DFT results

Crystal, Space group, System, Method, Volume [Å³/atom], lab value
Si2CGe, No. 156, -, PBE, 16, -
LaBiAl2O6, No. 121, -, PBEsol, 11, -
stannite-type copper zinc germanium selenide, -, pressurized to 4 GPa, PBEsol, 20, Cu2ZnGeSe4 (I-42m) at ambient pressure: volume 21.73 Å³/atom (diffraction)
LaZrCoAu, Amm2, -, PET-OMat-S (machine-learned potential), 22, -
ordered Hf0.5Ti0.5O2, No. 113, -, PBE+U, 12, -
NbW, Cmmm, -1.5% uniaxial strain along [010], r²SCAN, 17, -
Hf2GeO6, P-3m1, -, MACE-MPA-0 (machine-learned potential), 10, -
Ba6CN2Te, P-6m2, -, PBE, 31, -
Li8CoO6, P63cm, +1% uniaxial strain along [0001], CHGNet 0.3.0 (machine-learned potential), 10, -
Pb2Sn4S3Se3, P2/m, +1.6% biaxial strain in the (001) plane, PBE, 28, -
Zn3Al2SnO8, No. 8, -, r²SCAN, 11, -
Ag3Zn3AlSn, No. 6, -, SevenNet-0 (machine-learned potential), 18, -